- sphalerite-type CdSe: HSEsol bulk modulus B$_0$ 55 GPa [measured: CdSe (P63mc): bulk modulus 55 GPa]
- C15 ZrMo2 in Fd-3m: PBEsol, Reuss's bound at 300 K, on the crystal relaxed again in that bulk modulus B$_0$ 199 GPa [measured: bulk modulus 200.4 GPa (C15, sample with 5% Mo second phase, 0.7% porosity, ultrasonic velocities)]
- B1 BaSe: vdW-DF3-opt2 bulk modulus B$_0$ 40 GPa [measured: bulk modulus 43.4 GPa]
- α-Zr in P63/mmc: B3LYP bulk modulus B$_0$ 96 GPa [measured: bulk modulus 94.7 GPa (300 K, isothermal)]
- siderite (FeCO$_3$): r²SCAN+U, Reuss's bound, as under hydrostatic pressure bulk modulus B$_0$ 118 GPa [measured: bulk modulus 117 GPa (calcite structure, powder, 300 K, high-pressure XRD)]
- Mg10Si3O14(OH)4 in Pnn2: BEEF-vdW bulk modulus B$_0$ 134 GPa [measured: Mg10Si3O14(OH)4 (superhydrous phase B, Pnnm): bulk modulus 132.2 GPa (300 K, Birch-Murnaghan fit, pressure derivative fixed at 5.8, in situ X-ray diffraction)]
- RuO2 in Pa-3: revPBE+D3 bulk modulus B$_0$ 286 GPa [measured: bulk modulus 399 GPa (cubic Pa-3)]
- rock-salt LaTe in Fm-3m: optB88-vdW bulk modulus B$_0$ 57 GPa [measured: bulk modulus 60.6 GPa]
- rhodochrosite (MnCO3) in R-3c: rVV10, Reuss's bound, as under hydrostatic pressure bulk modulus B$_0$ 102 GPa [measured: bulk modulus 107 GPa (calcite structure, powder, 300 K, high-pressure energy-dispersive XRD)]
- B31 NiSi: r²SCAN+D3 bulk modulus B$_0$ 186 GPa [measured: bulk modulus 165 GPa (powder, 300 K, synchrotron X-ray diffraction in a diamond anvil cell)]
- alunite (KAl$_3$(SO$_4$)$_2$(OH)$_6$): vdW-DF-cx bulk modulus B$_0$ 62 GPa
- hcp Er: revPBE+D3 bulk modulus B$_0$ 45 GPa [measured: bulk modulus 44.4 GPa (hcp, 300 K)]